Computed values

According to r2SCAN, Sr5Ge2 (C2/c) has a bulk modulus of 23 GPa.
At the r2SCAN level, Ti₃BO (No. 63) shows a bulk modulus of 206 GPa.
At the r2SCAN level, ZrIrAs (No. 186) shows a bulk modulus of 165 GPa.
According to r2SCAN, Ba₂ZnP₂ (No. 72) has a bulk modulus of 44 GPa.
According to r2SCAN, MnFe₄Si₃ (No. 229) has a bulk modulus of 268 GPa.
At the r2SCAN+rVV10 level, LiCuAl₂Se₄ (No. 82) shows a bulk modulus of 57 GPa.
According to r2SCAN, Rh₄In₃Al (No. 10) has a bulk modulus of 176 GPa.
According to r2SCAN, KAu6Sb2 (P4/mmm) has a bulk modulus of 43 GPa.
At the r2SCAN level, Li₄Ba₆Sr₆Ag₂Sc₆Hf₃O₂₄Te₆ (No. 22) shows a bulk modulus of 89 GPa.
At the r2SCAN level, Cu₃O (No. 119) shows a bulk modulus of 98 GPa.
At the r2SCAN+rVV10 level, Ta₅Mo₃AsSe₁₅ (No. 8) shows a bulk modulus of 48 GPa.
According to r2SCAN, NaCu3Ti4O12 (Im-3) has a bulk modulus of 225 GPa.
At the r2SCAN+rVV10 level, Ba₄Be₃SiO₆N₂ (No. 5) shows a bulk modulus of 108 GPa.
At the r2SCAN+rVV10 level, Y6Mg3O2N2Se6F2 (P-1) shows a bulk modulus of 92 GPa.
At the r2SCAN level, MgTiNb₇Ge₄C₆ (No. 6) shows a bulk modulus of 135 GPa.
At the r2SCAN+rVV10 level, LiZnAsS4 (I-4) shows a bulk modulus of 33 GPa.
At the r2SCAN level, LaRuAl (No. 129) shows a bulk modulus of 69 GPa.
At the r2SCAN level, K2Li4Au3 (I4/mmm) shows a bulk modulus of 17 GPa.
At the r2SCAN level, Rb3Cr7O12 (C2/m) shows a bulk modulus of 122 GPa.
According to r2SCAN, CaBe2Ge2-type ThNi₂P₂ has a bulk modulus of 167 GPa.
According to r2SCAN, Gd₂O₃ (No. 166) has a bulk modulus of 132 GPa. Experiment gives Gd2O3 (Ia-3) a bulk modulus of 134 GPa (powder, equation of state).
According to r2SCAN+rVV10, Y₂Th₄SnSe₁₂ (No. 2) has a bulk modulus of 74 GPa.
According to LDA, KRh6As4 (P-6m2) has a bulk modulus of 195 GPa.
At the r2SCAN level, Mg₂RhCuSb₂ (No. 115) shows a bulk modulus of 88 GPa.
According to r2SCAN, Ni4RuAlTe2 (I4/mmm) has a bulk modulus of 33 GPa.
At the r2SCAN level, TiNb₃O₄ (No. 139) shows a bulk modulus of 252 GPa.
According to r2SCAN, LiMgAl₄V₆O₁₆ (No. 20) has a bulk modulus of 199 GPa.
According to r2SCAN, GdB₂ (No. 191) has a bulk modulus of 150 GPa.
At the r2SCAN+rVV10 level, Li₂Mg₃BeIn₂Te₈ (No. 81) shows a bulk modulus of 35 GPa.
At the PBEsol level, TiVMoN₃ (No. 146) shows a bulk modulus of 349 GPa.
At the r2SCAN level, Cs₂Li₃WAs₃Se (No. 7) shows a bulk modulus of 23 GPa.
At the r2SCAN level, CeMoO4Cl (C2/m) shows a bulk modulus of 65 GPa.